Simulation summary

We ran HSE12 on Ir<sub>3</sub>Cd (Imm2, no. 44) and found that its electronic DOS in a window of about ±0.4 eV centered on the Fermi energy is 0.432 states/eV per atom. We ran DFT (PBEsol) on ZnMg<sub>5</sub>Te<sub>3</sub>Se<sub>3</sub> (R3, no. 146) and found that its reciprocal of the direction-averaged inverse hole effective mass is 0.406 m₀, its Voigt–Reuss–Hill shear modulus is 13.86 GPa, its Young's modulus (Voigt–Reuss–Hill average) is 37.52 GPa, its c<sub>11</sub> is 64.01 GPa, its c<sub>12</sub> is 36.05 GPa and its c<sub>13</sub> is 30.45 GPa. We ran DFT (PBEsol) on ZrTe (P6<sub>3</sub>mc, no. 186) and found that its volume is 27.1 A^3/atom. As measured, ZrTe (P-6m2) has a volume of 23.68 Å³/atom (diffraction). When SnGa<sub>2</sub>MgN<sub>4</sub> (I-42m, no. 121) is calculated with r2SCAN meta-GGA, the K<sub>0</sub> is 163 GPa.